{"formula": "orthorhombic Fe2 K1 S3", "sg": "Cmcm", "measured": "volume = 22.51 Å³/atom (diffraction)", "xc": "PBE", "V/N [Å3/atom]": 22.7}
{"formula": "orthorhombic Cu1 Pd2 Sn1", "sg": "Pmma", "xc": "r2SCAN", "V/N [Å3/atom]": 15.4}
{"formula": "orthorhombic Cr5 F12", "sg": "C222", "xc": "r2SCAN+U", "V/N [Å3/atom]": 13.9}
{"formula": "hexagonal As1 Br1 Hg3 Se4", "sg": "P6_3mc", "xc": "r2SCAN+D4", "V/N [Å3/atom]": 27.9}
{"formula": "tetragonal Al1 Cu1 Pd2", "sg": "P4/mmm", "xc": "r2SCAN", "V/N [Å3/atom]": 13.6}
{"formula": "orthorhombic Li2 O4 S1", "sg": "Cmcm", "measured": "Li2 O4 S1 (P21/c): volume = 11.70 Å³/atom (diffraction)", "xc": "PBE", "V/N [Å3/atom]": 10.2}
{"formula": "BaAs3", "sg": "C2/m", "xc": "r2SCAN", "V/N [Å3/atom]": 28.1}
{"formula": "chalcopyrite ZnSnAs2", "measured": "volume = 25.04 Å³/atom (diffraction)", "xc": "PBE", "V/N [Å3/atom]": 26.3}